Simulation summary

PET-OMAD-S (machine-learned potential) gives ordered In0.75Ga0.25As in P-4m2, No. 115 an atomic volume of 26.8 Å³/atom.

r²SCAN gives Mn1 Si4 in Im-3m, No. 229 (remark: doubtful) an atomic volume of 14.8 Å³/atom.

SCAN+rVV10 predicts that ordered Ba0.25Sr0.5Ca0.25O in Cmmm, No. 65 has an atomic volume of 17.1 Å³/atom.

r²SCAN gives ordered Lu2Si0.5Ge1.5O7 in R-3m, No. 166 an atomic volume of 10.5 Å³/atom.

LDA predicts that K2 O6 Ta1 Ti1 in Fm-3m, No. 225 has an atomic volume of 12.0 Å³/atom.

HSE predicts that Mo5 Pt3 in Cmmm, No. 65 has an atomic volume of 15.0 Å³/atom.

PET-OMAD-S (machine-learned potential) predicts that tetragonal PTO (under uniaxial strain of -2% in the [100] direction) has an atomic volume of 12.8 Å³/atom. When unstrained PbTiO3 (P4mm) is measured, the volume is 12.66 Å³/atom (90 K, diffraction).

LDA predicts that Co1 Ga1 Sn1 in F-43m, No. 216 has an atomic volume of 16.2 Å³/atom.

MACE-MPA-0 (machine-learned potential) predicts that Li1 Ti3 in P4/mmm, No. 123 has an atomic volume of 17.6 Å³/atom.

HSE12s gives ordered W0.5Mo1.5Nb in Amm2, No. 38 an atomic volume of 16.1 Å³/atom.

GGA-PBEsol predicts that In1 Pd3 in Pm-3m, No. 221 has an atomic volume of 15.6 Å³/atom.

GGA-PBEsol predicts that Ba1 Pt2 Zn4 in I4/mmm, No. 139 has an atomic volume of 17.1 Å³/atom.

HSE predicts that Tl1 Zr2 in I4/mmm, No. 139 has an atomic volume of 23.0 Å³/atom.

HSE gives B4 Hf3 in Immm, No. 71 an atomic volume of 11.6 Å³/atom.

rVV10 predicts that Hf3 Se4 Te2 in C2/m, No. 12 ((100) plane strained biaxially by -1.5%) has an atomic volume of 27.5 Å³/atom.

r2SCAN+D3(BJ) predicts that zinc-blende BeSe in F-43m has an atomic volume of 17.0 Å³/atom.

GGA-PBEsol gives Na2TaBiO6 in R3 (+1.6% biaxial strain in the (10-10) plane) an atomic volume of 12.7 Å³/atom.

GFN1-xTB (tight binding) gives N4 Ti4 Zr1 in I4/m, No. 87 ((001) plane strained biaxially by -4.5%) an atomic volume of 10.0 Å³/atom.

r2SCAN+D3(BJ) predicts that As1 Mn1 Sr1 in P4/nmm, No. 129 (remark: not the ground state; doubtful: it relaxed to a cell whose proportions differ from the given one's by over 8%) has an atomic volume of 25.6 Å³/atom.

rev-vdW-DF2 gives kesterite CZGS in I-4, No. 82 ((110) plane strained biaxially by -1.5%) an atomic volume of 18.8 Å³/atom.

r²SCAN predicts that GaSb (gallium antimonide) has an atomic volume of 28.8 Å³/atom.

r²SCAN gives Pd1 Pt2 Y1 in Cmmm, No. 65 an atomic volume of 17.2 Å³/atom.

r²SCAN predicts that ordered In0.5Ga0.5S0.5Te0.25Se0.25 in Pm, No. 6 (remark: doubtful: it relaxed to a cell whose proportions differ from the given one's by over 8%) has an atomic volume of 26.8 Å³/atom.

r²SCAN predicts that Rh10 Sc1 Zr1 in C2/m, No. 12 has an atomic volume of 14.6 Å³/atom.

HSE gives Mo1 Nb3 Ru2 in Cmmm, No. 65 ((001) plane strained biaxially by +0.75%) an atomic volume of 16.0 Å³/atom.

optB86b-vdW gives Al4 Cu3 Rh1 in P4/mmm, No. 123 an atomic volume of 13.2 Å³/atom.

r2SCAN+D4 gives Na6OTe2 in P-3m1 an atomic volume of 23.0 Å³/atom.

GGA-PBEsol predicts that Ag1 Cd1 Cu1 S4 Sn1 in I-4, No. 82 has an atomic volume of 22.2 Å³/atom.

GGA-PBEsol predicts that TiRh5 in Cmmm (-1% uniaxial strain along [001]) has an atomic volume of 13.6 Å³/atom.

SevenNet-0 (machine-learned potential) gives BaSr3O4 in Pm-3m (+2% biaxial strain in the (001) plane) an atomic volume of 19.4 Å³/atom.

r²SCAN gives Ti3Mg2 in R-3m (-2.4% biaxial strain in the (0001) plane) an atomic volume of 18.3 Å³/atom.

mBEEF gives Ga1 Pd1 Rh1 Zn1 in F-43m, No. 216 an atomic volume of 13.6 Å³/atom.